Experiment gives C12H12S4 (P21/c) at ambient pressure a volume of 10.66 Å³/atom (296 K, diffraction). We ran rVV10 on C12H12S4 [P21/c] (at 1 GPa) and found that its atomic volume is 9.5 Å^3/atom. When Co6NiTa2Ti2 [P3m1] is calculated with r²SCAN, the D_calc is 10.34 g/cm^3, the mean nearest-neighbor separation is 2.395 Å, the a-axis length is 4.040 Å, the c-axis length is 9.884 Å and the average distance from the Ti site to its first coordination shell is 2.542 Å. We ran GGA-PBEsol on FeCo2Ga3 [P4/mmm] and found that its frequency of the lowest Γ-point optical mode (negative values denote imaginary frequencies) is 127.6 1/cm. We ran r²SCAN on In5GaP4Sb2 [Pm] and found that its a-axis length is 7.418 Å, its lattice parameter b is 4.274 Å, its c-axis length is 10.48 Å, its D_calc is 5.053 g/cm^3, its mean nearest-neighbor separation is 2.540 Å and its ∠(a, c) of the conventional cell is 90.05 deg. When Cd3PbTe4 [Pm-3m] is calculated with r²SCAN, the Poisson's ratio (Voigt–Reuss–Hill average) is 0.297, the polycrystalline longitudinal sound velocity is 3.317 km/s, the polycrystalline shear wave velocity is 1.782 km/s and the θD^el is 191.1 K. We ran HSE on B6As5Sb [Cm] and found that its computed electronic band gap is 1.53 eV. When Hf6WSi [Pm-3] is calculated with GGA-PBEsol, the atomic volume is 19.2 Å^3/atom. We ran BEEF-vdW on Ti2FeCoSb2 [R3m] and found that its magnetic moment is 0.15 μB/atom. When CH4N2O [P21212] is calculated with rVV10 (remark: without LO-TO splitting), the highest phonon wavenumber at q = 0 (without LO–TO splitting) is 3478 1/cm. When RbIrSbO6 [P312] is calculated with N12, the magnetic moment is 0.30 μB/atom. When Y3PdCd2 [P4/mmm] is calculated with r²SCAN, the atomic volume is 24.4 Å^3/atom. When zirconium triselenide [Cmcm] (at 1 gigapascals) is calculated with HSE06+D3(BJ), the computed Eg^dir is 1.251 eV.